In the lab, HgIn2Se4 (I-4) shows a band gap of 1.45 eV. According to r²SCAN+rVV10, defect chalcopyrite HgIn₂Se₄ has a calculated VBM–CBM gap of 1.00 eV.
Experimentally, Cs3Cd2Cl7 (Ruddlesden-Popper n=2, I4/mmm) has an optical gap of 4.7 eV (nanostructure, diffuse reflectance UV-vis). At the r²SCAN+rVV10 level, Ruddlesden–Popper Cs₃Cd₂Cl₇ shows a calculated VBM–CBM gap of 3.16 eV.
When ZnGeP2 (I-42d) is measured, the size of the birefringence is 0.04 (chalcopyrite, approximate) and the refractive index is 3.09 (chalcopyrite). According to r²SCAN, of the electrons alone, at long wavelengths, chalcopyrite-type ZnGeP₂ has an optical birefringence of 0.038 and an index of refraction (n) of 3.244.
At the HSE06 level, CaSb₂S₄ [R-3m, rhombohedral] shows a calculated VBM–CBM gap of 1.62 eV.
At the r²SCAN, of the electrons alone, at long wavelengths level, Ar₂BiScF₆ [Fm-3m, cubic] shows an index of refraction (n) of 1.620 and an optical birefringence of 0.000.
According to r²SCAN, La₄Si₃ [I-43d, cubic] (wavelength: 1064, thickness: 10) has a reflectivity R(λ = 1064 nm) of 53 %, a LSPR quality factor −ε′/ε″ (λ = 1064 nm) of 0.00, a L* of 73, an a* (+ red, − green) of -1, a b* of 0.00 and a chroma C* of 1.
At the r²SCAN, of the electrons alone, at long wavelengths level, KSnCl₃ [R3c, rhombohedral] shows an optical birefringence of 0.074 and an index of refraction (n) of 1.821.
According to optB86b-vdW, TiGeTe [P4/nmm, tetragonal] has a formation energy of -0.60 eV atom⁻¹.